Simulation summary

Task: estimate the G0W0@r2SCAN result for dolomite-type MnSnB₂O₆ (start: r²SCAN).
Answer: band gap by G0W0 from r2SCAN 4.82 eV, least direct gap within one spin by G0W0 from r2SCAN 4.82 eV, splitting of the conduction edge between the spins by G0W0 from r2SCAN 0.00 eV and splitting of the valence edge between the spins by G0W0 from r2SCAN 0.00 eV

Experiment gives Cu2ZnSnSe4 (I-4) a band gap of 1.0 eV (direct).
Q: What does r2SCAN+rVV10 give for kesterite Cu2ZnSnSe4 (space group I-4)?
A: The theoretical band gap is 0.09 eV.

Task: estimate the the Bethe-Salpeter equation (on r2SCAN's bands, from G0W0's gap) result for cristobalite-type BPO4 (space group I-4) (gap: G0W0).
Answer: theoretical photon energy of the first bright exciton (counted from G0W0's gap) 10.82 eV

Q: What does r2SCAN+U give for tetragonal ULi₃O₄ (space group I4/mmm)?
A: The shear modulus is 69.2 GPa and the Young's modulus is 170 GPa.

Task: estimate the r2SCAN result for cubic Pd₃O₄ (space group Pm3̄n).
Answer: largest atomic moment 0.11 μB, magnetisation 0.10 T, size of the spin polarisation at Fermi level 50 % and lead of parallel spins over the best other order 5 meV per magnetic atom

Q: What does HSE06 give for cubic ScTl₂RbF₆ (space group Fm3̄m)?
A: The theoretical band gap is 6.03 eV.

Q: What does HSE06 give for LuCuSe2 (space group P3m1)?
A: The theoretical band gap is 2.08 eV.

Q: What does r2SCAN give for tetragonal Ga₅RhHf (space group P4/mmm)?
A: The density is 8.97 g/cm³, the energy above competing phases is -5 meV/atom, the cohesive energy is 4.20 eV/atom and the states at Fermi level is 0.30 per eV per atom.

As measured, NaIO4 (I41/a) has a formation enthalpy of -429.3 kJ/mol (298.15 K).
Task: estimate the r2SCAN result for scheelite-type NaIO4 (space group I41/a).
Answer: formation energy -0.69 eV/atom

Task: estimate the r2SCAN+D4 result for trigonal BiYCl₆ (space group P3̄).
Answer: formation energy -1.93 eV/atom

Q: What does r2SCAN give for cubic Mn₃Cu₄YO₁₂ (space group Im3̄)?
A: The theoretical band gap is 0.70 eV.

Task: estimate the r2SCAN result for tetragonal SnHgNa₂S₄ (space group I4̄).
Answer: volume 27.0 Å³/atom

Q: What does HSE06 give for Li3La3Sb4 (space group I-43d)?
A: The theoretical least direct gap is 0.59 eV.

Task: estimate the r2SCAN result for orthorhombic PtEuSi (space group Pnma).
Answer: density 10.60 g/cm³, energy above competing phases 134 meV/atom, cohesive energy 5.18 eV/atom and states at Fermi level 0.75 per eV per atom

Q: What does PBE+U linear response, mean field give for Fe2O(PO4) (space group C2/c) (transition: Néel)?
A: The mean-field Néel temperature by linear response is 456 K.

Task: estimate the HSE06 result for Rb2TlGaF6 (space group F-43m).
Answer: theoretical least direct gap 6.99 eV, density 4.94 g/cm³ and energy above competing phases 20 meV/atom

Q: What does PBE give for hexagonal Co₃Mn₃SiAs₂ (space group P6̄2m)?
A: The largest atomic moment is 2.98 μB, the magnetisation is 1.09 T, the size of the spin polarisation at Fermi level is 73 % and the lead of parallel spins over the best other order is 26 meV per magnetic atom.

Q: What does HSE06 give for LaThTe2Cl3 (space group Cmcm)?
A: The theoretical least direct gap is 0.09 eV.

Q: What does r2SCAN with the coupling to phonons give for hexagonal PtNb₂C (space group P6₃/mmc)?
A: The Sommerfeld coefficient γ in r2SCAN is 14.47 mJ/(mol K²).

Q: What does HSE06 give for tetragonal PdRb₂I₄ (space group P4/mmm)?
A: The theoretical band gap is 1.72 eV.

Task: estimate the r2SCAN+rVV10 result for tetragonal La₂PbSe₄ (space group I4̄2d).
Answer: volume 27.0 Å³/atom

As measured, Sn2Ag2Sr (I4/mmm) has a volume of 25.58 Å³/atom (diffraction).
Task: estimate the r2SCAN result for tetragonal Sn₂Ag₂Sr (space group I4/mmm).
Answer: volume 25.7 Å³/atom

Q: What does an optimally tuned hybrid (PBE-based, with a spin-orbit correction) give for tetragonal Ag₂RbPS₄ (space group I4̄2m)?
A: The theoretical excess of the least direct gap over the band gap, by the optimally tuned hybrid is 0.46 eV.

Q: What does PBE give for tetragonal CuSrAs₂ (space group P4/nmm)?
A: The net magnetic moment is 0.00 μB/atom.

Task: estimate the HSE06 result for YAgTe2 (space group P-3m1).
Answer: theoretical band gap 1.15 eV

Task: estimate the PBE linear response, Monte Carlo result for full-Heusler MnRh₂Si (transition: Curie).
Answer: Curie temperature by linear response 414 K

Q: What does r2SCAN give for hexagonal CuBr (space group P6₃/mmc)?
A: The shear modulus is 14 GPa and the Young's modulus is 36 GPa.

Q: What does PBE against the same mixture give for palmierite-type Nb₂Ba₃O₈ (space group R3̄m) (compare: mixture)?
A: The energy in PBE above the mixture of its competing phases is -7 meV per atom.

Task: estimate the r2SCAN+U result for triclinic TiHg₂LiF₆ (space group P1̄).
Answer: formation energy -2.72 eV/atom

Q: What does HSE06 give for tetragonal MnCs₂Cl₄ (space group I4/mmm)?
A: The narrowing of the HSE06 gap on aligning the spins is 0.92 eV and the HSE06 gap with parallel spins is 4.43 eV.

Q: What does r2SCAN+U give for orthorhombic CrFeTlO₅ (space group Ima2)?
A: The net magnetic moment is 0.00 μB/atom.

Q: What does r2SCAN+rVV10 give for rhombohedral Hg₃TlO₂F₃ (space group R3̄m)?
A: The density is 10.01 g/cm³, the energy above competing phases is 40 meV/atom and the cohesive energy is 2.59 eV/atom.